Computed values

- MoNiAs [P-62m], (10-10) surface, 5.2 Å film: HSE06 work function Φ 4.20 eV
- Ba2Cu6P3 [P-62m], (10-10) surface, 20.0 Å film: r2SCAN+SOC (remark: doubtful: the cells may differ in a second way, such as a distortion that only some of them made, so their differences needn't come from the stated change) work function Φ 2.60 eV
- tetragonal intermetallic ZrPdIn₂ [P4/mmm], (1 1 0) surface plane, 9.1 Å thick: HSE06 work function Φ 4.15 eV
- trigonal intermetallic RhCu₂Al₃ [P3̄m1], (112̄0) surface plane, 8.4 Å thick: SOGGA work function Φ 4.68 eV
- intermetallic ScAuZnAl, (110) film, thickness t ≈ 9 Å: PBEsol work function Φ 4.23 eV
- rutile molybdenum(IV) oxide [P4₂/mnm], (1 1 0) surface plane, 9.8 Å thick: PBEsol (remark: doubtful) work function Φ 4.12 eV; vs measured: MoO2 (monoclinic distorted rutile, P21/c): work function = 5.15 eV (VLEED)
- tetragonal Nb₄BSi [P4/mcc], (1 0 1) surface plane, 7.6 Å thick: HSE06 work function Φ 3.51 eV
- α-CTa₂, (112̄0) surface plane, 4.6 Å thick: PBEsol work function Φ 3.72 eV
- Ag, (311) film, about 10 Å thick, with Pt for the outermost Ag: PBEsol work function Φ 5.51 eV
- cubic cobalt aluminum silicide Co₂AlSi [Fm3̄m], (1 1 0) surface plane, 7.9 Å thick: BEEF-vdW work function Φ 5.04 eV
- hexagonal intermetallic RuNi₂Cu [P6̄m2], (112̄0) surface plane, 3.8 Å thick: HSE06 (remark: doubtful) work function Φ 4.22 eV
- monoclinic intermetallic Rh₃Cu₇ [C2/m], (1 0 0) surface plane, 12.9 Å thick: HSEsol work function Φ 4.46 eV
- cubic intermetallic MgNi₂Al [Fm3̄m], (1 1 0) surface plane, 6.2 Å thick: HSE06 work function Φ 4.38 eV
- barium palladium germanide BaPdGe₃, (100) film, thickness t ≈ 9 Å: r2SCAN work function Φ 3.67 eV
- LaPdGeN [P4/nmm], (100) surface, 7.9 Å film: EV93 work function Φ 2.54 eV
- PdNi2P, (010) film, about 8 Å thick (on the ordered crystal's own axes): rev-vdW-DF2 work function Φ 4.85 eV
- trigonal intermetallic LaScNi₂Sn₂ [P3̄m1], (101̄0) surface plane, 3.8 Å thick: HSE06 work function Φ 4.22 eV
- tetragonal lanthanum nickel germanide LaNiGe₃ [I4mm], (1 0 0) surface plane, 8.7 Å thick: rMGGAC work function Φ 3.75 eV
- MgRu2Ge2 [I4/mmm], (100) surface, 8.4 Å film: r2SCAN work function Φ 4.51 eV
- ordered Hf₀.₅Zr₀.₅SSe, substitutional P on the Se site (site 1 of 4) in a sheet, sublattice concentration 1/12: SOGGA (remark: doubtful) work function Φ 6.01 eV
- monoclinic intermetallic V₅Mo [C2/m], (0 1 0) surface plane, 8.5 Å thick: r2SCAN work function Φ 4.79 eV
- orthorhombic intermetallic CaPdBi [Pnma], (1 0 0) surface plane, 7.4 Å thick: r2SCAN+SOC work function Φ 3.86 eV
- tetragonal intermetallic TiTa₄Nb₅ [P4/mmm], (1 0 1) surface plane, 9.6 Å thick: PBEsol work function Φ 3.78 eV
- PdFeTe2 [P-3m1], (10-10) surface, 10.3 Å film: r2SCAN work function Φ 4.94 eV